DD-r2SCANH gives Br5Cs2STa [I4mm, No. 107] a theoretical band gap of 4.17 eV.

When MgZnO2 (alloy, P63mc) is measured, the band gap is 4.5 eV (film). optB88-vdW gives MgZnO2 [P4/mmm] (+3% uniaxial strain along [110], other dimensions held) a theoretical smallest direct gap of 2.476 eV.

DFT (r2SCAN) predicts that Sr2BaAl [P4mm] has a volume of 45.6 Å³/atom.

SCAN+rVV10 predicts that Cd2O5Sc2 [R3m, No. 160] has a mean electron mass of 0.34 m_e.

DFT (r2SCAN) gives LiSbSr [P-6m2, No. 187] (constrained to the SrLiBi lattice) a lowest optical phonon at the zone centre (negative if imaginary) of 76.66 cm⁻¹.

PET-OMat-S (machine-learned potential) predicts that Hg2ZnSeTe2 [Imm2] (at 4.5 GPa) (remark: without LO-TO splitting) has a top optical phonon of 198 cm-1.

hybrid DFT (HSE06) gives CuInNiTi [F-43m, No. 216] (remark: without LO-TO splitting) a top optical phonon of 229 cm-1.

DFT-PBEsol predicts that AgLaO3 [Ama2, No. 40] (remark: doubtful) has a mean electron mass of 2.56 m_e.

evGW0@r2SCAN predicts that Cs3F4Tl [R3m, No. 160] ((0001) in-plane biaxial strain of -2%) has a theoretical band gap of 6.92 eV.

DFT-PBEsol gives AgSTe [P1, No. 1] (remark: doubtful) a static permittivity of 31.7.

DFT (r2SCAN) predicts that AuZn5 [P-62m, No. 189] has a lowest optical phonon at the zone centre (negative if imaginary) of 86.11 cm⁻¹.

Experimentally, LiN3 (C2/m) has a = 5.627, b = 3.319, c = 4.979 Å (on the paper's own axes) and a density of 1.83 g/cm³ (298 K). DFT (r2SCAN) predicts that lithium azide (LiN3) [C2/m, No. 12] has a lattice constant a of 5.510 Å, a lattice constant b of 3.277 Å, a lattice constant c of 4.832 Å, a density of 1.927 g/cm³, a mean distance to the nearest neighbour of 1.425 Å and a β of the conventional cell of 104.7 °.

r2SCAN+rVV10 predicts that Cr2Mn [Cmcm, No. 63] ((010) in-plane biaxial strain of -0.8%) has a volume of 10.9 Å³/atom.

Measurements on ZnGeAs2 (I-42d) find a highest zone-centre phonon of 276 cm⁻¹ (room-temperature micro-Raman). DFT (r2SCAN) gives zinc germanium diarsenide (ZnGeAs2) [Pna21, No. 33] (remark: without LO-TO splitting) a top optical phonon of 279 cm-1.

When BP (F-43m) is measured, the volume is 11.68 Å³/atom (diffraction). DFT-PBEsol predicts that boron monophosphide (BP) [P63/mmc, No. 194] has a volume of 10.1 Å³/atom.

DFT (r2SCAN) gives AlKTe2 [I-42d, No. 122] (remark: without LO-TO splitting) a top optical phonon of 332 cm-1.

WC gives MnPt5 [Cmmm] a theoretical band gap of 0.00 eV.

hybrid DFT (HSE06) gives K4NiSe4Zn [C2/m, No. 12] a theoretical band gap of 1.29 eV.

In the lab, unstrained SeTi2 (Pnnm) shows a volume of 16.46 Å³/atom (diffraction). OFR2 gives SeTi2 [P63/mmc, No. 194] ((0001) in-plane biaxial strain of -1.2%) a volume of 16.9 Å³/atom.

PET-MAD-S 1.6 (machine-learned potential) gives AgAu6Pd [I4/mmm, No. 139] a bulk modulus of 116 GPa.

hybrid DFT (HSE06) predicts that Ba3Br2H6Sr [Cm, No. 8] has a theoretical band gap of 3.02 eV.

Experimentally, CdGa2Te4 (I-4) has a volume of 31.32 Å³/atom (diffraction). DFT-PBEsol gives defect chalcopyrite CdGa2Te4 [I-4] a volume of 31.4 Å³/atom.

PET-OMat-S+D3(BJ) (machine-learned potential) gives Ga4H4S3Te [P1, No. 1] (remark: doubtful: the cell and its end members may not have kept one structure) an energy of mixing from GaSH and GaTeH in the P1 structure of 20.87 meV/atom.

PET-MAD-S 1.6 (machine-learned potential) gives Al2AsBi3GaIn [Pm, No. 6] a volume of 31.1 Å³/atom.

optB86b-vdW predicts that SnVZr [I4/mmm, No. 139] has an energy of formation of -0.30 eV/atom.

r2SCAN+D3(BJ) predicts that As4OS3 [P1, No. 1] ((001) in-plane biaxial strain of -3%) has an energy relative to the unstrained cell of 11.38 meV/atom and a mean in-plane stress, positive in tension of -2.837 GPa.

hybrid DFT (HSE06) predicts that AgNi2AlO4 [I-42m] (+2.4% biaxial strain in the (110) plane, other dimensions held) has a largest spin moment on one atom of 1.754 μB, an energy relative to the unstrained cell of -114.9 meV/atom and a mean in-plane stress, positive in tension of 3.635 GPa.

DFT-PBEsol gives Ti2PdNi3Al2 [P-4m2] a bulk modulus of 179 GPa.

DFT-PBEsol predicts that ZrCo2P2 [P-3m1] has a density of states within about 0.2 eV of the Fermi level of 0.829 states/eV per atom, a shear modulus (Hill average) of 86.52 GPa, a Young's modulus (Hill average) of 225.7 GPa, an elastic constant C11 of 296.1 GPa, an elastic constant C12 of 139.7 GPa and an elastic constant C13 of 140.3 GPa.

hybrid DFT (HSE06) predicts that PbZn2HgS4 [I-42m] has a theoretical band gap of 2.24 eV.

DFT (r2SCAN) gives LaCoCu2 [R3m] a density of 7.496 g/cm³, a mean distance to the nearest neighbour of 2.452 Å, a lattice constant a of 4.196 Å, a lattice constant c of 14.16 Å and a mean distance from the Co site to its 10 nearest neighbours of 2.709 Å.

hybrid DFT (HSE06) predicts that Sc3Ir2In3 [P-62m] (on the lattice of Ti3Ir2In3) has a theoretical band gap of 0.00 eV.